{"compound": "Li₂BaS₂", "space_group": "I4/mmm", "method": "r2SCAN", "atomic volume [A^3/atom]": 20}
{"compound": "τ7-Fe₂Al₃Si₃", "method": "r2SCAN", "atomic volume [A^3/atom]": 13, "experiment": "volume 13.52 Å³/atom (294 K, diffraction)"}
{"compound": "Mn₁₂Rh₄N", "space_group": "P2/m", "method": "r2SCAN", "atomic volume [A^3/atom]": 14}
{"compound": "Mg₃Pt₃In", "space_group": "R-3m", "method": "r2SCAN", "atomic volume [A^3/atom]": 18}
{"compound": "BiAtBr4", "space_group": "C2/c", "method": "r2SCAN+rVV10", "atomic volume [A^3/atom]": 39}
{"compound": "MnCr₂SnO₆", "space_group": "R3", "method": "r2SCAN+U", "atomic volume [A^3/atom]": 11}
{"compound": "ScZrSb₂", "space_group": "R-3m", "method": "r2SCAN+rVV10", "atomic volume [A^3/atom]": 25}
{"compound": "CoSiO₃", "space_group": "Pbca", "method": "r2SCAN+U", "atomic volume [A^3/atom]": 11, "experiment": "volume 10.62 Å³/atom (diffraction)"}